Computed values

crystal, space group, system, method, remark, result, measured
rhombohedral CrMo2C2, R-3m, lattice fixed to that of VMo2C2, HISS, -, density of states within about 0.2 eV of the Fermi energy 0.281 states/eV per atom; spin polarization around the Fermi energy -21.34 %; largest local magnetic moment (spin contribution) 2.504 μB, -
double perovskite Ba2MnMoO6, Fm-3m, -, DFT-PBEsol, doubtful, V/N 12.7 Å3/atom, volume = 13.62 Å³/atom (diffraction)
orthorhombic NiPt, Amm2, uniaxially strained by +0.5% along [001], PBEsol+DMFT, -, highest long-lived on-site d-electron moment in the paramagnetic (PM) phase 0.455 μB; maximum short-time (τ = 0) d-shell moment 1.066 μB; mass enhancement factor 1.795, -
cubic As2Ir2O7, Fd-3m, -, MS1, -, theoretical bandgap 0.00 eV, -
rhombohedral TaCo, R-3m, -, EAM (force field), doubtful: it relaxed to a cell whose proportions differ from the given one's by over 8%, B0 192 GPa, -
orthorhombic Fe2IrZn, Cmmm, ferromagnetic alignment, DFT-HSE06, -, density of states within about 0.4 eV of the Fermi energy 0.326 states/eV per atom; spin polarization around the Fermi energy -8.93 %; largest local magnetic moment (spin contribution) 3.261 μB, -
trigonal Sn2Si5C, P3m1, -, MACE-MPA-0 (machine-learned potential), -, V/N 20.8 Å3/atom, -
rock-salt zinc monoxide, Fm-3m, -, DFT-HSE06, doubtful, hole effective mass (harmonic mean over directions) 0.754 m_e, "ZnO (wurtzite, P63mc): hole mass = 0.59 m_e (single value)"
tetragonal Cs2HfClBr5, I4mm, -, vdW-DF-cx, -, V/N 33.6 Å3/atom, -
SnTe, P63/mmc, -, TASK, -, theoretical bandgap 0.00 eV, SnTe (Fm-3m): band gap = 0.18 eV
rhombohedral SrAl2ZrO6, R32, -, DFT-HSE06, -, V/N 10.2 Å3/atom, -
hexagonal Fe6AlGaSi4, P6/mmm, -, rVV10, -, density of states within about 0.4 eV of the Fermi energy 0.645 states/eV per atom; spin polarization around the Fermi energy -55.81 %; largest local magnetic moment (spin contribution) 1.484 μB, -
trigonal RbNaPb2P2, P3m1, -, PET-OMat-S (machine-learned potential), without LO-TO splitting, maximum zone-center phonon frequency (no LO-TO splitting) 268 cm-1, -
trigonal Ta2PdNi3Al2, P3m1, -, DFT-PBEsol, -, V/N 13.9 Å3/atom, -
chromium gallium carbide MAX phase, -, "+3% [0001] uniaxial strain, lateral dimensions fixed", DFT-r2SCAN, -, mean NN distance 2.147 Å; d_min(Cr–first shell) 1.968 Å; longest Cr–neighbour distance in the first coordination sphere 1.968 Å, -
rhombohedral InAl4N2P3, R3m, -, HLE17, -, theoretical bandgap 0.38 eV, -
Cs2TcF6, P-3m1, -, r2SCAN-L, doubtful: it includes the strain energy of another functional's geometry, E_form -2.57 eV atom⁻¹, -
WRu5Al4, P4/mmm, at 5 GPa, WC, -, theoretical bandgap 0.00 eV, -
tetragonal NbW8, I4/mmm, "(001) biaxial strain, ε = +3%", MACE-MPA-0 (machine-learned potential), -, "strain energy per atom 51.39 meV atom⁻¹; average in-plane normal stress (+ tensile, − compressive) 15.81 GPa", -
tetragonal MnFePtNi, P4mm, -, rSCAN, not the ground state; doubtful: it includes the strain energy of another functional's geometry, E_form -0.25 eV atom⁻¹, -
trigonal La2Pd6In, P-3m1, -, DFT-PBEsol, -, GH 33.35 GPa; Hill-averaged Young's modulus 90.84 GPa; second-order elastic constant C11 184.5 GPa; second-order elastic constant C12 82.53 GPa; second-order elastic constant C13 82.11 GPa; second-order elastic constant C33 135.4 GPa, -
tetragonal Fe4IrMnSi2, P-4m2, -, PET-OMat-S (machine-learned potential), -, lowest zone-center optical phonon frequency (negative if imaginary) 115.1 cm-1, -
orthorhombic Mo4Al3, Fmmm, -, EAM (force field), doubtful: it relaxed to a cell whose proportions differ from the given one's by over 8%, V/N 16.7 Å3/atom, -
alpha′-CoFe, -, "+1.6% [001] uniaxial strain, lateral dimensions fixed", DFT-PBEsol, -, orbital magnetic moment of the most magnetic element 0.056 μB; strain energy per atom 2.233 meV atom⁻¹; uniaxial tensile stress (negative in compression) 4.615 GPa, -
cubic TiNiCu2, F-43m, -, SCAN, -, density of states within about 0.2 eV of the Fermi energy 0.756 states/eV per atom; Fermi-surface average of vF 3.653 10⁵ m/s, -
CoAu2Sn4, C2/m, -, MACE-MPA-0 (machine-learned potential), -, E_form -0.12 eV atom⁻¹, -
orthorhombic MgZn5S6, C222, -, DFT-PBEsol, -, hole effective mass (harmonic mean over directions) 0.399 m_e; GH 30.24 GPa; Hill-averaged Young's modulus 79.96 GPa; Poisson's ratio (Hill) 0.322; longitudinal sound speed in the polycrystalline material 5.503 km s⁻¹, -
orthorhombic red copper oxide (Cu2O), Imma, "(010) biaxial strain, ε = -0.5%", DFT-r2SCAN, -, "density of states within about 0.2 eV of the Fermi energy 0.072 states/eV per atom; strain energy per atom 0.276 meV atom⁻¹; average in-plane normal stress (+ tensile, − compressive) -0.436 GPa", -
orthorhombic Y3Ga7, Cmmm, -, BEEF-vdW, -, density of states within about 0.2 eV of the Fermi energy 0.448 states/eV per atom, -
orthorhombic Fe2B3, Cmcm, -, SCAN+rVV10, -, density of states within about 0.2 eV of the Fermi energy 0.417 states/eV per atom; spin polarization around the Fermi energy -8.78 %; largest local magnetic moment (spin contribution) 2.237 μB, -
orthorhombic Cr2Ir3Pt3, Fmmm, -, DFT-r2SCAN, -, V/N 14.2 Å3/atom, -
orthorhombic ordered Ag2In0.5Ga0.5, Cmcm, "(100) biaxial strain, ε = -0.5%", DFT-r2SCAN, -, "density of states within about 0.4 eV of the Fermi energy 0.224 states/eV per atom; strain energy per atom 0.409 meV atom⁻¹; average in-plane normal stress (+ tensile, − compressive) -0.851 GPa", -